Measurements on FeCoNiPt (alloy, Fm-3m) find a saturation moment per atom of 1.452 μB (50 K, isothermal magnetization).
Task: estimate the SCAN result for FeCoNiPt in Pm (periodic 2/2 multilayer).
Answer: magnetic moment per atom 1.5 μB/atom

Q: What does PBEsol+SOC give for U2SOTe2 in P2_1/m (periodic 2/2 multilayer)?
A: The magnetic moment per atom is 0.6 μB/atom.